First-principles data

## Co2NiIr2Al5 (P1), ordered variant in P1
r²SCAN results
volume per atom: 12.3 Å^3/atom

## SbAlCl6 (C2/m), ε_biax = -1% in the (010) plane
r2SCAN+D3(BJ) results
volume per atom: 29.0 Å^3/atom

## B5PBi2Sb2 (Imm2)
GGA-PBEsol results
volume per atom: 17.3 Å^3/atom

## Fe3B (I-42m), ε_biax = -1.5% in the (001) plane
GGA-PBEsol results
volume per atom: 9.0 Å^3/atom

## AuAg4NiSn2 (Amm2)
SevenNet-0 (machine-learned potential) results
volume per atom: 18.4 Å^3/atom

## HfO2 (Pbcn)
HSE results
volume per atom: 12.1 Å^3/atom
expt.: HfO2 (P21/c): volume 11.53 Å³/atom (diffraction)

## LiTaS3 (R3c)
GGA-PBEsol results
volume per atom: 18.5 Å^3/atom

## C16H24I4CuN2 (C2)
rVV10 results
volume per atom: 12.2 Å^3/atom